Computed values

lithium lutetium sulfide LiLuS<sub>2</sub> [No. 166] / GGA-PBEsol / harmonic mean of the directional hole effective masses 0.808 m_0 / polycrystalline shear modulus in the Voigt-Reuss-Hill approximation 36.31 GPa / E<sub>VRH</sub> 89.21 GPa / c<sub>11</sub> 128.9 GPa / c<sub>12</sub> 31.86 GPa
monoclinic WNiO<sub>4</sub> / r²SCAN (remark: doubtful) / harmonic mean of the directional hole effective masses 2.293 m_0
SnCaC<sub>2</sub>O<sub>6</sub> [No. 148], biaxially strained by +1.5% in the (0001) plane / DFT-LDA / harmonic mean of the directional hole effective masses 2.198 m_0 / ΔE vs. the undeformed cell 1.844 meV/atom / mean in-plane stress (negative in compression) 1.586 GPa
ZrP2O6F2 [P-3m1] / MS0 (remark: doubtful) / harmonic mean of the directional hole effective masses 2.244 m_0
CoPS [No. 29] / mBJ (remark: doubtful) / harmonic mean of the directional hole effective masses 0.492 m_0
Al4CO4 [Cmc21], +0.5% uniaxial strain along [001] / GGA-PBEsol (remark: doubtful) / harmonic mean of the directional hole effective masses 6.781 m_0
calcium gold phosphide Ca<sub>2</sub>AuP [No. 160] / GGA-PBEsol (remark: doubtful: the gap is so narrow that the bands may be inverted) / harmonic mean of the directional hole effective masses 0.572 m_0
Cd4PbS5 [R3m] / WC / harmonic mean of the directional hole effective masses 1.169 m_0
alpha-KrF<sub>2</sub> [No. 139], 0.5 GPa / vdW-DF2 (remark: doubtful) / harmonic mean of the directional hole effective masses 3.802 m_0
Bi<sub>2</sub>O<sub>2</sub>Se [No. 139] / GGA-PBEsol / harmonic mean of the directional hole effective masses 0.586 m_0 / median energy of optical transitions 3.643 eV [experiment: hole mass 0.3 m_e (single crystal, transverse, ARPES)]
zinc hafnium sulfide ZnHfS<sub>3</sub> [No. 148], 6 GPa / r²SCAN / harmonic mean of the directional hole effective masses 0.572 m_0
GaBi<sub>2</sub>SbTe<sub>6</sub> [No. 1] / r²SCAN+rVV10 (remark: doubtful) / harmonic mean of the directional hole effective masses 0.239 m_0
platinum sulfide PtS [No. 131], (001)-plane biaxial strain: +1.5%, cell clamped out of plane / DFT-LDA (remark: doubtful: the gap is so narrow that the bands may be inverted) / harmonic mean of the directional hole effective masses 0.370 m_0
Cs2AgBiBr6 [Fm-3m], +1.2% biaxial strain in the (001) plane / GGA-PBEsol / harmonic mean of the directional hole effective masses 0.332 m_0 / ΔE vs. the undeformed cell 1.380 meV/atom / mean in-plane stress (negative in compression) 0.536 GPa
HfScNO<sub>2</sub> [No. 24] / DFT-LDA / harmonic mean of the directional hole effective masses 0.931 m_0
MgSiS<sub>3</sub> [No. 15] / GGA-PBEsol / harmonic mean of the directional hole effective masses 1.071 m_0
C<sub>6</sub>H<sub>5</sub>FN<sub>2</sub> [No. 2] / r²SCAN+D3(BJ) (remark: doubtful) / harmonic mean of the directional hole effective masses 4.395 m_0
LiCd2GaS4 [I-4], +4.5% biaxial strain in the (001) plane, other dimensions held / GLLB-SC / harmonic mean of the directional hole effective masses 0.771 m_0
B1 ZnO, uniaxial strain ε = -0.5% along [111] / TASK (remark: doubtful) / harmonic mean of the directional hole effective masses 0.795 m_0 [experiment: unstrained ZnO (P63mc): hole mass 0.59 m_e (overall value)]
C<sub>6</sub>H<sub>12</sub>N<sub>2</sub>PdS<sub>4</sub> [No. 2], biaxially strained by -3% in the (100) plane / rVV10 / harmonic mean of the directional hole effective masses 2.390 m_0 / ΔE vs. the undeformed cell 0.948 meV/atom / mean in-plane stress (negative in compression) -0.425 GPa
HgCd<sub>4</sub>S<sub>2</sub>Te<sub>3</sub> [No. 8] / WC (remark: doubtful: the gap is so narrow that the bands may be inverted) / harmonic mean of the directional hole effective masses 0.081 m_0
lead beryllium sulfide Pb<sub>3</sub>BeS<sub>4</sub> [No. 123] / r²SCAN / harmonic mean of the directional hole effective masses 0.259 m_0
ordered WSe<sub>0.25</sub>Te<sub>1.75</sub> [No. 6], uniaxial strain ε = +2.4% along [100] / rev-vdW-DF2 / harmonic mean of the directional hole effective masses 1.293 m_0 / ΔE vs. the undeformed cell 5.543 meV/atom / uniaxial stress (tension positive) 2.953 GPa
cadmium titanium nitride CdTiN<sub>2</sub> [No. 122] / MS1 / harmonic mean of the directional hole effective masses 0.969 m_0